First-principles data

formula  space group  system  method  remark  result  observed
ReCoSr₂O₆  P2₁/c  neutral Re vacancy defect (VRe), 40-atom cell  HSEsol  not the ground state  computed widest gap near the Fermi level 0.903 eV; computed gap between filled and empty levels 0.505 eV; net spin moment of the cell 11 μB; largest spin moment on one atom 2.914 μB  -
NbTaLa₂O₈  C2  neutral Ta interstitial (Taᵢ), 24-atom cell  HSE  -  computed widest gap near the Fermi level 3.193 eV; computed gap between filled and empty levels 0.945 eV; net spin moment of the cell 1 μB; largest spin moment on one atom 0.336 μB  -
Cu2CrGaO4  C2/m  -  HSE  -  computed widest gap near the Fermi level 2.911 eV; computed gap between filled and empty levels 2.911 eV; largest spin moment on one atom 2.610 μB  CuGa0.5Cr0.5O2 (alloy, rhombohedral delafossite, R-3m): band gap 2.79 eV (film, 300 K, UV-Vis transmittance)
K3TaNb2O9  Pm  S substituting for O (site 3 of 9), 1 in 18  DFT-LDA  -  computed widest gap near the Fermi level 0.896 eV; computed gap between filled and empty levels 0.896 eV  -
Zn₂Cd₃S₂Se₃  R3m  -  vdW-DF-cx  -  computed widest gap near the Fermi level 0.533 eV; computed gap between filled and empty levels 0.533 eV  -
monoclinic gallium(III) selenide  -  Ga-site Cr (CrGa) (site 2 of 2), 1 in 12  CAM-B3LYP  -  computed widest gap near the Fermi level 4.035 eV; computed gap between filled and empty levels 4.035 eV; net spin moment of the cell 3 μB; largest spin moment on one atom 3.027 μB  undoped Ga2Se3 (β, Cc): band gap 1.98 eV (300 K, indirect, optical absorption)
Bi₂CaO₆  P3̄1m  -  GW (G0W0 from r2SCAN)  -  computed widest gap near the Fermi level 2.707 eV; computed gap between filled and empty levels 2.707 eV  -
Ruddlesden-Popper Sr2TiO4  I4/mmm  -  DD-r2SCANH  -  computed widest gap near the Fermi level 4.309 eV; computed gap between filled and empty levels 4.309 eV  band gap 3.25 eV (powder, photoelectrochemical photocurrent spectrum)
KNbO3  Pm  As substituting for Nb, 1 in 6  vdW-DF3-opt2  -  computed widest gap near the Fermi level 1.976 eV; computed gap between filled and empty levels 1.976 eV  -
Ca7Mg2SN5  P1  far pair  sX-LDA  -  computed widest gap near the Fermi level 1.136 eV; computed gap between filled and empty levels 0.547 eV  -
Sn₃Ge₅SeTe₇  P1  -  GW (G0W0 from HSE06)  doubtful  computed widest gap near the Fermi level 0.294 eV; computed gap between filled and empty levels 0.294 eV  -
Zn₂HgMg₂Se₅  Cm  neutral O interstitial (Oᵢ), 30-atom cell  r2SCAN+D4  -  computed widest gap near the Fermi level 1.108 eV; computed gap between filled and empty levels 1.108 eV  -
lithium borohydride phase III  -  -  HSE  -  computed widest gap near the Fermi level 6.529 eV; computed gap between filled and empty levels 6.529 eV  -
Mg2PbMnO6  R3  Li substituting for Mg (site 1 of 2), 1 in 8  MS-PBEl  -  computed widest gap near the Fermi level 1.347 eV; computed gap between filled and empty levels 0.000 eV  -
m-zirconia  -  Zr-site In (InZr), 1 in 16  HSEsol  -  computed widest gap near the Fermi level 3.384 eV; computed gap between filled and empty levels 1.878 eV; net spin moment of the cell 1 μB; largest spin moment on one atom 0.577 μB  undoped ZrO2 (P21/c): band gap 5.3 eV
Ga₃PAs₂  C222₁  -  HISS  -  computed widest gap near the Fermi level 2.225 eV; computed gap between filled and empty levels 2.225 eV  -